crystal  symmetry  system  theory  remark  result  experiment
orthorhombic In4SiS3  Pmmm  -  r2SCAN+D4  -  mean atomic volume 21.7 Å³/atom  -
TaTiCo3Cu  R3m  +1.6% uniaxial strain along [0001]  optB88-vdW  -  density of electronic states g(E) within roughly 0.2 eV on either side of the Fermi level 1.321 states/eV per atom  -
tetragonal calcium dicarbide  I4/mmm  at 8 GPa  DFT (PBEsol)  without LO-TO splitting  highest Γ-point phonon frequency 1882 1/cm  CaC2 (I4/mmm) at ambient pressure: highest zone-centre phonon = 1864 cm⁻¹ (powder, Raman at room temperature)
orthorhombic Cu2SnTe3  Imm2  at 1 GPa  HSE06 hybrid DFT  -  mean atomic volume 28.4 Å³/atom  -
Zr2OsCo  R-3m  -  HSE06 hybrid DFT  not the ground state  mean atomic volume 17.3 Å³/atom  -
Rb3Cs3Cd6AsP5  P31m  -0.75% uniaxial strain along [1-100]  HSE06 hybrid DFT  -  theoretical band gap 0.83 eV  -
Ag3In2Sn2  I4mm  +2% biaxial strain in the (001) plane, other dimensions held  SCAN  -  density of electronic states g(E) within roughly 0.2 eV on either side of the Fermi level 0.308 states/eV per atom  -
monoclinic CoPdPt6Ge4  Pm  -  SevenNet-0 (machine-learned potential)  doubtful: it relaxed to a cell whose proportions differ from the given one's by over 8%  G_Hill 19.19 GPa; E_VRH 54.78 GPa; Hill-averaged Poisson ratio 0.427; polycrystalline longitudinal sound velocity 3.240 km/s; transverse acoustic velocity v_T in polycrystalline form 1.153 km/s; elastic Debye temperature θ_D 156.1 K  -
HgZnO2  R-3m  -2.4% biaxial strain in the (10-10) plane  SCAN  doubtful: a label or description may not fit the structure that was computed  m_h* (harmonic average over directions) 1.122 m0  -
monoclinic Au7Al3  C2/m  on the lattice of Pd7Al3  r2SCAN+SOC  -  density of electronic states g(E) within roughly 0.2 eV on either side of the Fermi level 0.223 states/eV per atom  -
orthorhombic LaCoAlGa  Cmc2_1  -  PET-OMat-S (machine-learned potential)  without LO-TO splitting  highest Γ-point phonon frequency 282 1/cm  -
cubic CdScPdNi  F-43m  -  WC  -  density of electronic states g(E) within roughly 0.2 eV on either side of the Fermi level 0.651 states/eV per atom; mean Fermi velocity ⟨v_F⟩ 5.273 10⁵ m/s; elastic modulus C12 134.3 GPa  -